formula & space group & system & measured & theory & remark & result \\
\hline
MoPt2Se5Te & P3m1 & - & - & r²SCAN+rVV10 & - & shear modulus (VRH average) 25.06 GPa; Young's modulus (Voigt–Reuss–Hill average) 62.50 GPa; C11 142.0 GPa; C12 41.88 GPa; C13 24.72 GPa; C33 27.51 GPa \\
tetragonal gadolinium scandium zinc nitride GdSc₂ZnN & No. 123 & at 10 GPa & - & LDA+U & - & density of states within about 0.2 eV of the Fermi energy 0.716 states/eV per atom; DOS spin polarization near EF -17.34 %; largest single-site spin moment (m_max) 6.955 Bohr magnetons \\
tetragonal hafnium silicide Hf₃Si₂ & No. 127 & - & - & PBEsol+SOC & - & calculated band-gap energy 0.00 eV \\
anti-CdCl2-type Cs₂O & - & +1.5% biaxial strain in the (0001) plane & unstrained Cs2O (R-3m): volume 33.10 Å³/atom (diffraction) & PET-OMat-S (machine-learned potential) & - & volume 37.5 Å3/atom \\
orthorhombic indium aluminum antimonide InAl₂Sb₃ & No. 44 & - & - & r²SCAN & - & orientationally averaged effective hole mass (harmonic average) 0.175 m_0 \\
tetragonal intermetallic Ti₄Ag₃Au₅ & No. 107 & - & - & r²SCAN & - & formation energy from the elements -0.23 eV per atom \\
HgBi2 & P-3m1 & - & - & HSE06 & doubtful: it relaxed to a cell whose proportions differ from the given one's by over 8% & calculated band-gap energy 0.00 eV \\
tetragonal potassium sodium aluminum germanide KNaAl₂Ge₂ & No. 99 & - & - & PET-OMAD-S (machine-learned potential) & - & min. optical phonon freq. at Γ (imag. as negative) 86.54 cm^-1 \\
cubic lanthanum tin oxide La₂Sn₂O₇ & No. 227 & +0.75% shear strain between [001] and [110] & unstrained La2Sn2O7 (pyrochlore, Fd-3m): band gap 4.5 eV & r²SCAN & - & calculated band-gap energy 3.52 eV \\
NiPd5 & C2/m & on the lattice of PtPd5 & - & r²SCAN & - & calculated band-gap energy 0.00 eV \\
CrOF2 & C2/c & - & - & r²SCAN & - & largest single-site spin moment (m_max) 2.221 Bohr magnetons \\
rhombohedral H₆VO₃F₃ & No. 160 & - & - & PBEsol & doubtful: the gap is so narrow that the bands may be inverted & orientationally averaged effective hole mass (harmonic average) 5.582 m_0 \\
CSe2 & Pnma & at 8 GPa & - & CHGNet 0.3.0+D3(BJ) (machine-learned potential) & doubtful: it relaxed to a cell whose proportions differ from the given one's by over 8% & volume 18.5 Å3/atom \\
trigonal intermetallic PdNi₂Co₂In & No. 156 & - & - & PBEsol & - & R at 589 nm 63.00 %; real part of the complex refractive index at 589 nm 2.386; extinction coefficient κ (λ = 589 nm) 3.786; real part of the complex refractive index at 193 nm 1.405; extinction coefficient κ (λ = 193 nm) 1.784 \\
cubic strontium cadmium oxide Sr₃CdO₄ & No. 221 & - & - & PBEsol & - & calculated minimum direct band gap 0.587 eV \\
CrRuP & Pnma & +0.8% biaxial strain in the (001) plane & - & PBEsol+DMFT & - & largest screened d-shell local moment in the paramagnetic phase 3.276 Bohr magnetons; largest unscreened (instantaneous) d-shell local moment 3.569 Bohr magnetons \\
trigonal titanium carbide Ti₆C & No. 162 & - & - & PBEsol & - & formation energy from the elements -0.24 eV per atom \\
wurtzite CdSe & No. 186 & - & - & LDA & doubtful: it includes the strain energy of another functional's geometry & relative energy E_rel vs. the NiAs-type polymorph -110.6 meV per atom \\
SiGe & P3m1 & - & - & PBEsol & - & shear modulus (VRH average) 56.88 GPa; Young's modulus (Voigt–Reuss–Hill average) 138.4 GPa; C11 165.7 GPa; C12 47.14 GPa; C13 31.71 GPa \\
Sn₃TeSeS₄ & - & nanosheet & - & rSCAN & doubtful & VBM depth below vacuum 6.40 eV \\
tetragonal intermetallic Sc₅MnPd₄ & No. 123 & spins alternating (001) planes & - & PBEsol & - & volume 17.0 Å3/atom \\
monoclinic intermetallic Mo₅Cr & No. 12 & +1% uniaxial strain along [010], other dimensions held & - & PBEsol & - & density of states within about 0.2 eV of the Fermi energy 0.660 states/eV per atom; strain-induced change in total energy 2.107 meV per atom; applied uniaxial stress (σ > 0 for tension) 4.742 GPa \\
cubic nickel nitride Ni₈N & No. 225 & no spin & - & vdW-DF-cx & doubtful: it includes the strain energy of another functional's geometry & relative energy E_rel (FM-initialized state taken as zero) 6.24 meV per Ni atom \\
tetragonal intermetallic Mn₂PtNi₉ & No. 123 & - & - & MACE-MPA-0 (machine-learned potential) & - & shear modulus (VRH average) 95.29 GPa; Young's modulus (Voigt–Reuss–Hill average) 245.6 GPa; C11 281.2 GPa; C12 154.4 GPa; C13 150.3 GPa; C33 272.8 GPa \\
InGa2NAs2 & Imm2 & - & - & MACE-MPA-0 (machine-learned potential) & - & volume 20.6 Å3/atom \\
orthorhombic SnGeSi₈ & No. 44 & +2% uniaxial strain along [001] & - & PBEsol & - & strain-induced change in total energy 2.851 meV per atom; applied uniaxial stress (σ > 0 for tension) 2.180 GPa \\
Ta3Rh5 & Cmmm & +2.4% biaxial strain in the (010) plane, other dimensions held & - & PBEsol & - & density of states within about 0.2 eV of the Fermi energy 0.868 states/eV per atom; strain-induced change in total energy 29.96 meV per atom; average in-plane stress (σxx + σyy)/2 (tensile > 0) 12.84 GPa \\
monoclinic zirconium tin selenide Zr₂Sn₃Se₁₀ & No. 12 & - & - & r²SCAN+D3(BJ) & - & formation energy from the elements -0.87 eV per atom \\
hexagonal intermetallic YRh₂Zn₃ & No. 191 & - & - & PET-OMAD-S (machine-learned potential) & - & bulk modulus B0 131 GPa \\
Y2ScGaN4 & C2/m & - & - & LDA & - & volume 12.1 Å3/atom \\
Cs2BaCdAs2 & C2 & - & - & HSE06 & - & calculated band-gap energy 1.04 eV \\
orthorhombic zinc phosphide ZnP₂ & No. 33 & at 10 GPa & ZnP2 (P21/c) at ambient pressure: hole mass 4.27 m_e (along a, exciton reflectivity and transmission spectra) & r²SCAN & - & orientationally averaged effective hole mass (harmonic average) 0.377 m_0 \\